First-principles data

Within GGA-PBEsol, Au4Co3 (I4/mmm) is found to have a net magnetization of 0.74 μ_B/atom.

orthorhombic Lu4PbBaO8 (Amm2) (-1.5% biaxial strain in the (001) plane) was studied in r²SCAN, where its longest Pb–neighbour distance in the first coordination sphere equals 2.405 Å and its out-of-plane strain normal to (001) equals 1.258 %.

TiIrZnAl (F-43m) was studied in PET-MAD-S 1.6 (machine-learned potential), where its Hill shear modulus equals 50.48 GPa, its Young's modulus E in the Hill approximation equals 137.2 GPa, its elastic modulus C11 equals 188.2 GPa, its elastic modulus C12 equals 148.7 GPa, its elastic modulus C44 equals 92.77 GPa and its Voigt-Reuss-Hill Poisson ratio ν_VRH equals 0.359.

Within PBEsol+DMFT, tetragonal AlRuY2 (P4/mmm) is found to have a largest persistent d-electron local moment in the paramagnet of 0.068 Bohr magnetons, a largest instantaneous d-shell magnetic moment of 1.462 Bohr magnetons and a quasi-particle mass in units of the bare band mass of 1.042.

Within r²SCAN+SOC, Hf2TiRh9 (P-3m1) is found to have a computed band gap of 0.00 eV.

Within optB88-vdW, cubic W2MoTa (Fm-3m) (remark: without LO-TO splitting) is found to have a top zone-centre optical mode of 213 1/cm.

tetragonal Co2RuW (I-4m2) was studied in GGA-PBEsol, where its enthalpy of formation equals 0.02 eV/atom.

RuPtO4 (Cmmm) (at 4 GPa) was studied in SevenNet-0 (machine-learned potential), where its minimum optical phonon frequency ω_min at the Γ point (imaginary modes negative) equals 92.68 1/cm.

Within HSE, tetragonal TlCs4Br5 (I4) (+1% biaxial strain in the (001) plane, other dimensions held) is found to have a computed band gap of 4.87 eV.

monoclinic Mg2BrI3 (Pm) (-1.5% uniaxial strain along [010]) was studied in rVV10, where its minimum optical phonon frequency ω_min at the Γ point (imaginary modes negative) equals 62.34 1/cm.

Within MACE-MPA-0 (machine-learned potential), cubic Cu4ZrHf (F-43m) (remark: without LO-TO splitting) is found to have a top zone-centre optical mode of 263 1/cm.

monoclinic Hf2ZrCaO7 (C2) (+2% biaxial strain in the (001) plane, other dimensions held) was studied in HSE, where its ⟨d_NN⟩ equals 2.018 Å, its minimum first-shell coordination distance d_min of O equals 1.962 Å and its longest O–neighbour distance in the first coordination sphere equals 2.395 Å.

rhombohedral Ge4SnSSe4 (R3m) (+0.75% uniaxial strain along [1-100]) was studied in PET-MAD-S 1.6 (machine-learned potential), where its minimum optical phonon frequency ω_min at the Γ point (imaginary modes negative) equals 36.45 1/cm.

Within PET-OMAD-S (machine-learned potential), Cu2O (Pn-3m) (+2.25% uniaxial strain along [111], other dimensions held) is found to have a strain energy per atom of 2.210 meV/atom and a longitudinal stress in uniaxial tension (+) or compression (−) of 2.022 GPa.

tetragonal TaBaNO2 (P4mm) was studied in GGA-PBEsol, where its elastic modulus C33 equals 140.6 GPa, its elastic modulus C44 equals 105.4 GPa, its Voigt-Reuss-Hill Poisson ratio ν_VRH equals 0.230, its polycrystalline longitudinal elastic wave velocity v_l equals 5.609 km/s, its speed of sound (shear waves, polycrystal) equals 3.322 km/s and its Debye temperature from elastic constants equals 455.9 K.

Within r²SCAN, tetragonal Cu4Mg2Ca (I4/mmm) is found to have a DOS near E_F (about ±0.2 eV) of 0.325 states/eV per atom.

MgAg2SnTe4 (I-4) (-2.4% uniaxial strain along [100]) was studied in HSE, where its computed band gap equals 1.15 eV.

MgP2O6 (C2/m) was studied in optB88-vdW, where its enthalpy of formation equals -2.37 eV/atom.

Within CHGNet 0.3.0 (machine-learned potential), SnSi3 (R-3m) (+1.5% biaxial strain in the (0001) plane) (remark: without LO-TO splitting) is found to have a top zone-centre optical mode of 357 1/cm.

Within rSCAN, orthorhombic AuAg2 (Immm) is found to have an atomic volume of 17.3 Å³ per atom.

Within HSE, NiAs-type barium oxide (P63/mmc) (-1.2% uniaxial strain along [1-100]) is found to have a minimum optical phonon frequency ω_min at the Γ point (imaginary modes negative) of 77.48 1/cm.

orthorhombic InSc3LaN5 (Imm2) was studied in HSE, where its computed direct gap E_g,dir equals 1.063 eV.

Within GGA-PBEsol, cubic ZnCsSb (F-43m) (remark: without LO-TO splitting) is found to have a top zone-centre optical mode of 108 1/cm.

TaNi2Al (Fm-3m) was studied in HISS, where its computed band gap equals 0.00 eV. Measurements on it find a band gap of 0 eV (Heusler, a metal, no gap).

Na2BiInTe4 (P2/m) was studied in HSE, where its computed direct gap E_g,dir equals 1.019 eV and its hole eff. mass (directional harmonic avg.) equals 0.561 m0.

rhombohedral Zn4Mg3S7 (R3m) was studied in r²SCAN+D3(BJ), where its average high-frequency dielectric constant equals 4.667, its n_avg (long-wavelength limit, mean over directions) equals 2.160 and its linear birefringence (e-ray index minus o-ray index) equals -0.037.

trigonal nickel disulfide (NiS2) (P-3m1) was studied in LDA (remark: doubtful: it relaxed to a cell whose proportions differ from the given one's by over 8%), where its atomic volume equals 14.0 Å³ per atom. When NiS2 (Pa-3) is measured, the volume is 15.24 Å³/atom (135 K, diffraction).

Within HSE, Bi2O2Se (I4/mmm) is found to have an atomic volume of 18.4 Å³ per atom. Measurements on Bi2O2Se (I4/mmm) find a volume of 18.49 Å³/atom (diffraction).

Ba3ZrSn2O9 (P-3m1) was studied in GGA-PBEsol (remark: doubtful), where its hole eff. mass (directional harmonic avg.) equals 1.112 m0.

Ti3TaNb2W3Al3 (Imm2) (+2% biaxial strain in the (001) plane, other dimensions held) was studied in HSE, where its strain energy per atom equals 16.38 meV/atom and its average in-plane stress (tensile positive) equals 7.719 GPa.

Within GGA-PBEsol, rhombohedral ZnCd3Se4 (R3m) (at 3 GPa) (remark: without LO-TO splitting) is found to have a top zone-centre optical mode of 235 1/cm.

Within r²SCAN, BaAl2ZrO6 (P-3m1) is found to have an enthalpy of formation of -3.08 eV/atom.